DFT results

| crystal | space group | system | experiment | functional | remark | result |
|---|---|---|---|---|---|---|
| SrCaTiSnO6 | Pmmm | - | - | MACE-MPA-0 (machine-learned potential) | without LO-TO splitting | top zone-centre optical mode 781 cm^-1 |
| HfC | No. 160 | - | HfC (cubic, Fm-3m): density = 12.3 g/cm³ (293 K) | PBEsol | - | volumetric mass density 10.22 g/cm^3; mean nearest-neighbour (NN) spacing 2.151 angstrom; a 3.581 angstrom; c lattice constant 58.51 angstrom; ⟨d$_{NN}$⟩ (Hf site, 4-fold coordination) 2.160 angstrom |
| PtP$_2$ | No. 15 | fixed NiP$_2$ cell | - | PBE | without LO-TO splitting | top zone-centre optical mode 574 cm^-1 |
| 2H-CuAlO2 | P63/mmc | -3.6% biaxial strain in the (0001) plane | - | PBE | - | strain component in the direction normal to (0001) 1.105 % |
| Mg3Zn2O5 | R-3m | +1.5% uniaxial strain along [0001] | - | LDA | - | average electron effective mass 0.28 m₀ |
| W5Mo3 | P2 | at 4 GPa | - | r2SCAN | - | density of states within about 0.2 eV of the Fermi energy 0.448 states/eV per atom |
| Hg$_3$Mg$_3$BeS$_7$ | No. 160 | biaxially strained by +1% in the (0001) plane | - | LDA | - | harmonic mean of the directional hole effective masses 0.301 m₀; energy relative to the unstrained structure 1.193 meV per atom; mean in-plane stress σ$_∥$ (positive = tensile) 0.914 GPa |
| Al$_8$Zn$_8$Ni$_7$Sc$_6$ | No. 225 | - | - | PBE | - | a 12.08 angstrom |
| AlGa$_7$N$_8$ | No. 115 | - | - | PBEsol | - | static k value 10.2 |
| Mn2PCl | P3m1 | spins alternating (11-20) planes | - | PW91 | - | net spin moment 0.00 μB/atom |
| Zr$_3$TeSe$_3$S$_2$ | No. 146 | fixed Pt$_3$TeSe$_3$S$_2$ cell | - | PBEsol | - | density of states within about 0.2 eV of the Fermi energy 0.283 states/eV per atom |
| beta-Sn | I41/amd | - | highest zone-centre phonon = 132.5 cm⁻¹ (β-Sn, Γ5 mode, neutron scattering) | GFN1-xTB (tight binding) | without LO-TO splitting | top zone-centre optical mode 207 cm^-1 |
| HgZnS$_2$ | No. 160 | - | - | GLLB-SC | - | theoretical direct gap E$_g$,dir 1.235 eV |
| MnPSe$_3$ | - | 2D sheet | - | LDA | not the ground state | density of states within about 0.2 eV of the Fermi energy 0.404 states/eV per atom; spin polarisation near the Fermi level 61.88 %; largest single-site spin moment (m$_{max}$) 4.308 μ_B |
| NaHHf$_2$O$_5$ | No. 8 | - | - | PBE | - | atomic volume 13.0 Å^3/atom |
| ZnCd$_5$O$_6$ | No. 164 | biaxially strained by +1.5% in the (0001) plane | - | PBEsol | - | atomic volume 12.6 Å^3/atom |
| Pd$_2$GeSi | No. 26 | - | - | r2SCAN | doubtful: it includes the strain energy of another functional's geometry | heat of formation -0.45 eV atom⁻¹ |
| TiSrO$_3$ | No. 99 | - | TiSrO3 (Pm-3m): volume = 11.91 Å³/atom (diffraction) | r2SCAN+rVV10+SOC | - | atomic volume 11.8 Å^3/atom |
| Si$_2$GeSn | No. 156 | biaxially strained by +3% in the (0001) plane | - | GFN1-xTB (tight binding) | - | lowest zone-center optical phonon frequency (negative if imaginary) 43.04 cm^-1 |
| KBBF (Be$_2$KBO$_3$F$_2$) | - | biaxially strained by -2.25% in the (0001) plane | unstrained Be2KBO3F2 (R32): optical gap = 8.45 eV (UV absorption edge) | PBE0@PBE | - | theoretical direct gap E$_g$,dir 8.422 eV |
| Si$_2$CGe | No. 31 | - | - | PBEsol+D3 | doubtful: it includes the strain energy of another functional's geometry | heat of formation 0.16 eV atom⁻¹ |
| Pb2HfNbO6 | P4/mmm | at 9 GPa | - | PBE | - | atomic volume 13.3 Å^3/atom |
| Mn$_2$P$_2$S$_3$Se$_3$ | No. 146 | biaxially strained by +1% in the (0001) plane | - | rev-vdW-DF2 | - | a 6.237 angstrom; c lattice constant 19.30 angstrom; volumetric mass density 3.869 g/cm^3; mean nearest-neighbour (NN) spacing 2.230 angstrom; minimum first-shell coordination distance d$_{min}$ of P 2.062 angstrom; distance from P to its farthest first-shell neighbor 2.221 angstrom |
| OsCoNiSi6 | P3m1 | - | - | MACE-MPA-0 (machine-learned potential) | - | atomic volume 13.9 Å^3/atom |
| Y$_2$Se$_3$ | No. 62 | biaxially strained by +1% in the (001) plane | - | rev-vdW-DF2 | - | average electron effective mass 0.43 m₀ |
| AlGaInN$_3$ | No. 9 | - | - | PBEsol | - | theoretical VBM–CBM gap 1.51 eV |
| GaAlAs2 | Pm | - | - | r2SCAN | - | volumetric mass density 4.486 g/cm^3; mean nearest-neighbour (NN) spacing 2.455 angstrom |
| ZnCo$_3$F$_8$ | No. 10 | uniaxial strain ∥ [010]: +3% | - | PET-OMat-S (machine-learned potential) | - | energy relative to the unstrained structure 3.847 meV per atom; tension-positive uniaxial stress 3.360 GPa |
| Janus SnSSe | P3m1 | +1.5% biaxial strain in the (0001) plane, other dimensions held | SnSSe (alloy, P-3m1): band gap = 1.59 eV (nanostructure, diffuse reflectance) | PBE+D3(BJ) | - | theoretical VBM–CBM gap 0.71 eV |
| Cu$_2$NBr | No. 5 | - | - | LDA | - | atomic volume 15.2 Å^3/atom |
| Hf2SnSiO8 | I-4m2 | -1.5% biaxial strain in the (001) plane | - | LAK | - | energy relative to the unstrained structure 7.202 meV per atom; mean in-plane stress σ$_∥$ (positive = tensile) -5.905 GPa |
| WO3 | Pm-3m | - | WO3 (P21/c): volume = 13.24 Å³/atom (diffraction) | PET-MAD-S 1.6 (machine-learned potential) | - | atomic volume 13.7 Å^3/atom |